Calculated properties

| Formula | Space group | System | Theory | Computed Eg [eV] | expt. |
|---|---|---|---|---|---|
| hexagonal NbPdS₂ | P6̄m2 | - | HSE06 | 0.00 | - |
| orthorhombic Cu₂SiS₃ | Imm2 | - | WC | 0.17 | Cu2SiS3 (Cc): band gap = 2.56 eV (powder) |
| cubic Ba₂HfZrO₆ | Fm3̄m | at 5 GPa | HSE06 | 4.98 | - |
| monoclinic Ag₂PtCuAl₂ | C2 | - | HSE03+SOC | 0.00 | - |
| double perovskite Cs₂NaYI₆ | - | - | GW (G0W0@r2SCAN) | 5.54 | Cs2NaYI6 (P21/c): optical gap = 3.65 eV (powder, diffuse reflectance) |
| rhombohedral ZnSiO₃ | R3c | - | DD-r2SCANH | 7.31 | - |
| CaZnPN | P4/nmm | - | HSE03 | 0.00 | - |
| trigonal Cs₃BrI₂ | P3̄m1 | - | r2SCAN | 4.44 | - |